Simulation summary

Crystal & Symmetry & System & Method & Mean atomic volume [Å^3/atom] & observed \\
\hline
C7F5N & Pc & - & r2SCAN+D3(BJ) & 12.6 & C7F5N (Cmce): volume = 12.83 Å³/atom (diffraction) \\
MgSn2Se3 & Immm & - & PET-OMat-S (machine-learned potential) & 25.8 & - \\
Sc3BN4 & Imm2 & - & r2SCAN & 12.4 & - \\
B1 YN & - & (110) biaxial strain, ε = +1.6% & HSE06 & 14.9 & unstrained YN (Fm-3m): volume = 14.50 Å³/atom (diffraction) \\
Cd3In2Al & Cmmm & (001) biaxial strain, ε = -2.4% & PET-MAD-S 1.6 (machine-learned potential) & 22.6 & - \\
Ag5Al3 & P3m1 & - & PBEsol & 16.4 & - \\
Hf2IrPtCu2Al2 & P-4m2 & - & PET-MAD-S 1.6 (machine-learned potential) & 15.4 & - \\
Nb8Ti3AlMo4 & Pm-3m & - & r2SCAN & 16.9 & - \\
In4NAs3 & P3m1 & - & GFN1-xTB (tight binding) & 24.8 & - \\
Cd3Hg2Zn3S8 & P3m1 & -1% [0001] uniaxial strain & Stillinger-Weber (force field) & 22.8 & - \\
Nb4VCu5 & P4/mmm & - & PBEsol & 14.0 & - \\
RbAlAsH & P6_3mc & - & LDA & 22.0 & - \\